## MgZn₃Te₄ (#215)
DFT-r2SCAN results
atomic volume: 29.9 Å³/atom

## MgNi₈ (#139), alternating spin-up and spin-down (001) planes
DFT-PBEsol results
atomic volume: 10.9 Å³/atom

## TaIr₃Al₂ (#123)
HSE12s+SOC results
atomic volume: 14.0 Å³/atom

## NbCoGe (#62)
DFT-PBEsol results
atomic volume: 13.7 Å³/atom

## WRu₂Ni (#123)
DFT (LDA) results
atomic volume: 12.8 Å³/atom

## Tl₃AsS₃ (#160), -1.6% (0001) biaxial strain
SevenNet-0 (machine-learned potential) results
remark: doubtful: it relaxed to a cell whose proportions differ from the given one's by over 8%
atomic volume: 29.0 Å³/atom
experiment: unstrained Tl3AsS3 (R3m): volume = 26.41 Å³/atom (diffraction)

## brannerite-type ZnV2O6 (C2/m)
DFT-PBEsol results
atomic volume: 10.9 Å³/atom
experiment: ZnV2O6 (C2): volume = 11.07 Å³/atom (diffraction)

## Co₂AlPb₂ (#164)
MACE-MPA-0 (machine-learned potential) results
atomic volume: 20.8 Å³/atom

## Zr₄C₂PSe (#187)
MACE-MPA-0 (machine-learned potential) results
atomic volume: 16.1 Å³/atom

## FeSb₂O₆ (#149)
MACE-MPA-0 (machine-learned potential) results
atomic volume: 11.9 Å³/atom

## SrAuAl (#62)
MACE-MPA-0 (machine-learned potential) results
atomic volume: 24.1 Å³/atom

## C₃₀H₁₂S₄ (#2)
r2SCAN+D3(BJ) results
atomic volume: 11.2 Å³/atom

## HfMnRhFe (#111)
DFT-PBEsol results
atomic volume: 14.1 Å³/atom

## Nb₅Mn₃ (#123)
PET-OMat-S (machine-learned potential) results
atomic volume: 15.5 Å³/atom

## Mn2Pt5Co (P3m1)
SevenNet-l3i5 (machine-learned potential) results
atomic volume: 14.2 Å³/atom

## AuCu2GaS4 (I-42m), -1% biaxial strain in the (001) plane
DFT-PBEsol results
atomic volume: 18.9 Å³/atom

## In₃GaP₂As₂ (#38)
DFT-PBEsol results
atomic volume: 25.4 Å³/atom

## YCo (#194)
DFT-PBEsol results
atomic volume: 19.6 Å³/atom

## Ag₄TiGeSe₂Te₄ (#8)
DFT-PBEsol results
atomic volume: 28.1 Å³/atom

## Mg₃HgZnTe₅ (#160)
PET-MAD-S 1.6 (machine-learned potential) results
atomic volume: 33.0 Å³/atom

## Al₃NO₇ (#160)
DFT-HSE06 results
atomic volume: 10.3 Å³/atom

## CaMn2P2 (I4/mmm), no spin
DFT-PBEsol results
atomic volume: 14.3 Å³/atom

## Ti3Ni4Ge4 (Immm), -0.5% biaxial strain in the (001) plane
DFT-PBEsol results
atomic volume: 13.4 Å³/atom

## Ga₂Se₂Te (#109), +0.5% (100) biaxial strain
DFT-HSE06 results
atomic volume: 29.6 Å³/atom
experiment: unstrained Ga2Se2Te (I41md): volume = 28.26 Å³/atom (diffraction)